Within r2SCAN meta-GGA, substitutional N on the Se site (N$_{Se}$) in Zr$_5$Sb$_3$Se [P6$_3$/mcm, hexagonal] (1 in 4) is found to have a cell length a of 8.448 Å, a c-axis length of 6.190 Å, an average distance from the dopant site to its 6 nearest neighbors of 2.339 Å and a lattice volume change on a per-atom basis of -1.353 %.
Within r2SCAN meta-GGA, substitutional Sb on the S site (Sb$_{S}$) (next to 4 Zn) in ordered Cd$_{0.4}$Zn$_{0.6}$S [Cm, monoclinic] (1 in 15) is found to have a cell length a of 6.915 Å, a b lattice parameter of 19.98 Å, a c-axis length of 3.974 Å, an average distance from the dopant site to its 4 nearest neighbors of 2.576 Å and a lattice volume change on a per-atom basis of 2.667 %.
Within HSE06 hybrid DFT, Si substituting for Ge (site 2 of 2) in SnGe3Se8 [C2] (16.7% Si) is found to have a cell length a of 8.583 Å, a b lattice parameter of 9.640 Å, a c-axis length of 8.593 Å, an average distance from the dopant site to its 4 nearest neighbors of 2.280 Å and a lattice volume change on a per-atom basis of -0.874 %.
Within r2SCAN meta-GGA, Hg substituting for Al (site 2 of 2) in D022 VAl3 [I4/mmm] (1 in 27) is found to have a cell length a of 3.752 Å, a c-axis length of 8.299 Å, an average distance from the dopant site to its 12 nearest neighbors of 2.786 Å and a lattice volume change on a per-atom basis of 1.128 %.
Substitutional Hf on the Zr site (Hf$_{Zr}$) (17-fold site) in Ga$_3$Zr$_5$O [P6$_3$/mcm, hexagonal] (1 in 20) was studied in r2SCAN meta-GGA, where its cell length a equals 8.035 Å, its c-axis length equals 5.704 Å, its average distance from the dopant site to its 2 nearest neighbors equals 2.326 Å and its lattice volume change on a per-atom basis equals -0.273 %.
Within r2SCAN+D3(BJ), substitutional Te on the S site (Te$_{S}$) (next to 3 Ga) in AlGa$_7$Se$_6$S$_2$ [P3m1, trigonal] (1 in 6) is found to have a cell length a of 3.728 Å, a c-axis length of 32.20 Å, an average distance from the dopant site to its 3 nearest neighbors of 2.634 Å and a lattice volume change on a per-atom basis of 1.871 %.
Within r2SCAN meta-GGA, substitutional Fe on the Cu site (Fe$_{Cu}$) (site 1 of 4) in Cu$_8$ZrMg$_3$ [P3m1, trigonal] (1 in 24) is found to have a cell length a of 4.958 Å, a c-axis length of 8.016 Å, an average distance from the dopant site to its 6 nearest neighbors of 2.476 Å and a lattice volume change on a per-atom basis of 0.352 %.
Within r2SCAN meta-GGA, W2Mo2Co [Cm] is found to have a cell length a of 9.792 Å, a b lattice parameter of 3.130 Å, a c-axis length of 6.923 Å, a mass density of 13.69 g cm⁻³, a mean nearest-neighbour distance of 2.657 Å and a cell angle beta (conventional cell) of 135.0 deg.
ZnNiPt$_2$ [I4/mmm, tetragonal] was studied in r2SCAN meta-GGA, where its cell length a equals 3.927 Å, its c-axis length equals 7.089 Å, its mass density equals 15.62 g cm⁻³, its mean nearest-neighbour distance equals 2.645 Å and its min. internuclear distance equals 2.645 Å.
Within r2SCAN meta-GGA, substitutional Bi on the Ru site (Bi$_{Ru}$) in WC-type RuB (1 in 18) is found to have a cell length a of 2.924 Å, a c-axis length of 2.818 Å, an average distance from the dopant site to its 6 nearest neighbors of 2.471 Å and a lattice volume change on a per-atom basis of 3.811 %.
Substitutional Y on the Zr site (Y$_{Zr}$) in c-Zr$_3$N$_4$ (1 in 12) was studied in r2SCAN meta-GGA, where its cell length a equals 6.803 Å, its average distance from the dopant site to its 8 nearest neighbors equals 2.427 Å and its lattice volume change on a per-atom basis equals 1.200 %.
Au$_4$RhMg$_2$ [I4/mmm, tetragonal] was studied in r2SCAN meta-GGA, where its cell length a equals 5.546 Å and its c-axis length equals 8.194 Å.
NiYGe$_3$ [Cmmm, orthorhombic] was studied in r2SCAN meta-GGA, where its cell length a equals 4.064 Å, its b lattice parameter equals 21.50 Å, its c-axis length equals 4.091 Å, its mass density equals 6.792 g cm⁻³, its mean nearest-neighbour distance equals 2.457 Å and its min. internuclear distance equals 2.281 Å. Measurements on it find a = 4.054, b = 21.52, c = 4.062 Å (orthorhombic SmNiGe3-type, 300 K, Cmmm setting, powder x-ray diffraction with Si reference, on the paper's own axes).
Within r2SCAN meta-GGA, Ag substituting for Zn (site 1 of 3) in MgLa2Pt3Zn4 [C222] (1 in 12) is found to have a cell length a of 5.771 Å, a b lattice parameter of 5.779 Å, a c-axis length of 11.89 Å, an average distance from the dopant site to its 8 nearest neighbors of 2.809 Å and a lattice volume change on a per-atom basis of 0.587 %.
Zr$_2$S [P6$_3$/mmc, hexagonal] was studied in r2SCAN meta-GGA, where its cell length a equals 3.446 Å and its c-axis length equals 11.92 Å.
Nb2S9 [P-1] was studied in r2SCAN+D3(BJ), where its cell length a equals 7.784 Å, its b lattice parameter equals 7.853 Å and its c-axis length equals 8.123 Å.